DFT results

We ran LDA on β-zinc metaphosphate and found that its computed minimum direct band gap is 4.785 eV. We ran vdW-DF2 on boron arsenide (BAs) [P63/mmc] and found that its computed minimum direct band gap is 0.422 eV. Experiment gives BAs (zinc blende, F-43m) a smallest direct gap of 4.12 eV (300 K, spectroscopic ellipsometry). When 8H-zinc sulfide (at 8 GPa) is calculated with PBE+D3(BJ), the computed minimum direct band gap is 2.606 eV. Experiment gives ZnS (8H, P63mc) at ambient pressure a band gap of 3.83 eV. We ran GW (G₀W₀@PBE) on SnSi5 [P3m1] (+1% biaxial strain in the (0001) plane) and found that its computed minimum direct band gap is 0.808 eV. We ran GFN1-xTB (tight binding) on AlB3N4 [Imm2] (remark: doubtful: it relaxed to a cell whose proportions differ from the given one's by over 8%) and found that its computed minimum direct band gap is 1.396 eV. When 2H-silicon carbide (-1% uniaxial strain along [0001]) is calculated with PBEsol, the computed minimum direct band gap is 3.758 eV. Experimentally, unstrained SiC (3C, F-43m) has a smallest direct gap of 6.0 eV (298 K). When YScAlN3 [Amm2] (at 12 GPa) is calculated with PBE0, the computed minimum direct band gap is 2.235 eV. We ran HSE06@PBE on Ba3ZrHf2O9 [P4/mmm] (+0.5% biaxial strain in the (001) plane) and found that its computed minimum direct band gap is 5.380 eV. We ran PW91 on thallium lead iodide (TlPbI3) [Pm-3m] (at 6 GPa) and found that its computed minimum direct band gap is 0.313 eV. In the lab, TlPbI3 (Cmcm) at ambient pressure shows a band gap of 2.3 eV. We ran r²SCAN on barium titanate (BaTiO3) [Amm2] and found that its computed minimum direct band gap is 3.048 eV. In the lab, BaTiO3 (tetragonal, P4mm) shows a smallest direct gap of 3.13 eV (single crystal, 298 K, from k^2 extrapolation, optical absorption edge). When ordered ZnS0.5Se0.5 [Cm] (-1% biaxial strain in the (100) plane) is calculated with HSE06@PBE, the computed minimum direct band gap is 2.788 eV. When cubic cadmium fluoride (-2% biaxial strain in the (111) plane) is calculated with PBE0@PBE, the computed minimum direct band gap is 6.278 eV. Measurements on unstrained CdF2 (Fm-3m) find a smallest direct gap of 8.4 eV. When ordered MoSe1.5Te0.5 [P3m1] is calculated with rev-vdW-DF2, the computed minimum direct band gap is 1.117 eV. Measurements on MoSe1.5Te0.5 (alloy, P63/mmc) find an optical gap of 1.42 eV (1 layer, photoluminescence peak). We ran HSE06@PBE on stishovite (silica) and found that its computed minimum direct band gap is 7.307 eV. Experimentally, SiO2 (P42/mnm) has an optical gap of 8.75 eV (single crystal, 290 K, optical absorption threshold). We ran PBEsol on InGaAlAs3 [Cm] and found that its computed minimum direct band gap is 0.516 eV. When In3GaSe2S2 [P3m1] (-3% biaxial strain in the (0001) plane, other dimensions held) is calculated with HSE06@PBE, the computed minimum direct band gap is 1.748 eV. We ran LDA on Bi2Sb2Se3Te3 [Cm] (at 3 GPa) (remark: doubtful: the gap is so narrow that the bands may be crossed or inverted) and found that its computed minimum direct band gap is 0.034 eV. When SnSi2O6 [C2] is calculated with GW (G₀W₀@PBE), the computed minimum direct band gap is 6.343 eV. When Cs2SnICl5 [I4mm] (+3% biaxial strain in the (100) plane) is calculated with HSE06@PBE, the computed minimum direct band gap is 2.757 eV. When NaAgS [Pnma] (at 8 GPa) is calculated with HSE06@PBE, the computed minimum direct band gap is 1.266 eV. When HfZrO4 [P-4m2] (+1.5% biaxial strain in the (100) plane) is calculated with HSE06, the computed minimum direct band gap is 5.978 eV. We ran PBE+D3(BJ) on Al4Te2SeS [P3m1] (-1% uniaxial strain along [1-100]) and found that its computed minimum direct band gap is 1.392 eV. We ran HSE06@PBE on Ge3Si5 [Cm] (at 6 GPa) and found that its computed minimum direct band gap is 1.078 eV. We ran PBE on cubic aluminum phosphide (+3% uniaxial strain along [001], other dimensions held) and found that its computed minimum direct band gap is 2.788 eV. When unstrained AlP (F-43m) is measured, the smallest direct gap is 3.62 eV (experimental value from Madelung's handbook). We ran HSE06 on CuGaBr4 [C2/m] (+1% uniaxial strain along [010]) and found that its computed minimum direct band gap is 1.801 eV. When Mg2ZrTiO6 [P4/mmm] is calculated with PBE, the computed minimum direct band gap is 1.049 eV. We ran r²SCAN on ordered CdSe0.5Te0.5 [P-4m2] (+3% biaxial strain in the (001) plane) and found that its computed minimum direct band gap is 0.888 eV. We ran HSE03 on α-germanium telluride [R3m] (-1.6% biaxial strain in the (11-20) plane) and found that its computed minimum direct band gap is 0.540 eV. When AlBNP [P3m1] (+2% biaxial strain in the (0001) plane) is calculated with GW (G₀W₀@PBE), the computed minimum direct band gap is 2.155 eV. We ran PBE on Sr2HfZrO6 [P4/mcc] (+1.5% biaxial strain in the (001) plane, other dimensions held) and found that its computed minimum direct band gap is 3.832 eV. When Rb3Au3Sb2 [R-3m] is calculated with HSE06@PBE, the computed minimum direct band gap is 1.681 eV. When In3AlP2As2 [Pmm2] is calculated with HSE06@PBE, the computed minimum direct band gap is 1.003 eV.